crystal; symmetry; functional; result; measured
YHCl; R-3m; r²SCAN+rVV10, for the best-conducting or the mean polarisation; "photon energy for an interband contribution of 1 to the imaginary permittivity (light polarized along the best-conducting direction or polarization-averaged) 0.35 eV; lowest plasmon resonance energy (max-conductivity or avg. polarization) 3.61 eV"; -
NaZrO(BO3); Pnma, orthorhombic; HSE06; theoretical band gap 5.55 eV; -
TiNbSbO6; P21/c; r2SCAN; mean atomic volume 12.9 Å³/atom; -
intermetallic RhSn; P21/c, monoclinic; r2SCAN; "degree of current spin polarization (negative when minority-spin dominated) 0.0 %; minimum directional plasma frequency 1.56 eV; ħω_p (largest principal component) 2.38 eV; ρλ product 44.8 10⁻¹⁶ Ω m²; ρλ along the best axis 34.4 10⁻¹⁶ Ω m²; ρλ along the worst axis 68.1 10⁻¹⁶ Ω m²"; -
Hg4BClF3; Pm, monoclinic; r²SCAN+rVV10, from the optical spectrum; Drude plasma energy ħω_p 4.71 eV; -
TiGeTe6; C2/m; r²SCAN+D4; "electron effective mass for density of states calculations 0.60 mₑ; smallest splitting between the lowest and next conduction bands near the conduction band minimum 0.26 eV; smallest principal value of the conduction-band effective mass tensor 0.20 mₑ; effective electron mass mn* in the direction of largest mass 1.16 mₑ; energy of the next band above the CBM at the same k-point, relative to the CBM 0.48 eV; valence-band DOS effective mass 1.58 mₑ"; -
LaI; P63/mmc; r²SCAN+rVV10; mean atomic volume 32.8 Å³/atom; volume = 32.46 Å³/atom (diffraction)
intermetallic RbMg2Bi2; I4/mmm, tetragonal; r²SCAN+rVV10; "optical transmission window width above the lowest-energy plasmon 0.00 eV; hyperbolic bandwidth 0.00 eV; C*ab 9; L* 62; CIELAB a* 4; b* (yellowness/blueness) -8"; -
Rb2InBrCl2; Immm, orthorhombic; optB86b-vdW; mean atomic volume 35.6 Å³/atom; -
intermetallic Li5Sc6Mg2Al5; P4/mmm, tetragonal; PBEsol; magnetic moment per atom 0.00 μB/atom; -
RbB2F7; C2, monoclinic; r2SCAN; "D_calc 2.50 g/cm3; decomposition energy (negative if stable) 13 meV per atom; cohesive energy 5.07 eV atom⁻¹"; -
PdBi; P63/mmc; r2SCAN; "plasma energy ħω_p (r2SCAN) 7.05 eV; r2SCAN square-wire resistivity ρ (w = 8 nm, T = 300 K) 23.2 μΩ cm; ρph(77 K) from Ziman's formula with r2SCAN 2.48 μΩ cm; r2SCAN relative temperature coefficient of the electron-phonon resistivity, d(ln ρ)/dT, at room temperature 0.34 % per K; Drude relaxation time at room temperature (r2SCAN) 8.8 fs; ratio of the largest to the smallest principal resistivity 1.29"; -